At the DFT-HSE06 level, Pt3Al2(10-10) (#194) (film thickness 9.3 Å) shows a theoretical VBM–CBM gap of 0.0 eV.
According to DFT-r2SCAN, ordered Pt2AgSe2.5S0.5 (#8) has a theoretical VBM–CBM gap of 0.3 eV.
According to DFT-HSE06, Ir2Rh(001) (#141) (film thickness 22.9 Å) has a theoretical VBM–CBM gap of 0.0 eV.
At the SCAN0 level, ordered Cd0.25Hg0.75Se0.75Te0.25 (#160) (remark: doubtful: the run may have ended in a false, metastable or unconverged electronic or spin state) shows a theoretical VBM–CBM gap of 0.5 eV.
At the DFT-r2SCAN level, Y3NiGa3Si2 (P-62m) shows a theoretical VBM–CBM gap of 0.0 eV.
At the TASK level, LiO (#62) shows a theoretical VBM–CBM gap of 3.6 eV. Experiment gives LiO (P63/mmc) an optical gap of 3.0 eV (powder, 295 K, UV/Vis diffuse reflectance).
At the DFT (LDA) level, WRh2 (I41/amd) shows a theoretical VBM–CBM gap of 0.0 eV.
At the GW (G₀W₀@r2SCAN) level, ordered K0.25Na1.75O (#44) shows a theoretical VBM–CBM gap of 2.4 eV.
At the DFT-HSE06 level, Nb8Au(101) (#139) (film thickness 12.7 Å) shows a theoretical VBM–CBM gap of 0.0 eV.
At the DFT-PBEsol level, BaSrGe3(001) (#63) (film thickness 6.3 Å) shows a theoretical VBM–CBM gap of 0.0 eV.
At the DFT-r2SCAN level, Nb6WRh(100) (#139) (film thickness 6.8 Å) shows a theoretical VBM–CBM gap of 0.0 eV.
At the DFT-HSE06 level, a (11-20)-cut slab of PbSnTe2 (approximately 9 Å thick, {110} in cubic notation, with selenium replacing the outermost tellurium) shows a theoretical VBM–CBM gap of 1.1 eV.
At the DFT-PBEsol level, Au2ZnAl2 (#59) shows a theoretical VBM–CBM gap of 0.0 eV.
At the r2SCAN0 level, KRbSn2S2O (#12) shows a theoretical VBM–CBM gap of 2.2 eV.
At the HSE03 level, Mn2GaGe(110) (#107) (film thickness 5.7 Å) shows a theoretical VBM–CBM gap of 0.0 eV.
According to DFT-HSE06, the (110) surface of ScNi (Pm-3m) (17.7 Å film) has a theoretical VBM–CBM gap of 0.0 eV.
At the HSEsol level, the (110) surface of RhPd8 (I4/mmm) (11.6 Å film) shows a theoretical VBM–CBM gap of 0.0 eV.
At the DFT-HSE06 level, the (100) surface of BaPdP (I41md) (6.6 Å film) shows a theoretical VBM–CBM gap of 0.0 eV.
At the HSE06+D3 level, Te2O3ClF (#1) shows a theoretical VBM–CBM gap of 4.1 eV.
At the DFT-HSE06 level, NaLi2AgI4(100) (#121) (film thickness 9.9 Å) shows a theoretical VBM–CBM gap of 3.5 eV.
At the DFT-PBEsol level, Li3Ag2Cu (#38) shows a theoretical VBM–CBM gap of 0.0 eV.
According to DFT-HSE06, double hexagonal close-packed FeH has a theoretical VBM–CBM gap of 0.0 eV.
According to rSCAN, Ta3Si2 (P4/mbm) has a theoretical VBM–CBM gap of 0.0 eV.
According to DFT-PBEsol, Mg8Sb3AsN2 (#38) has a theoretical VBM–CBM gap of 0.0 eV.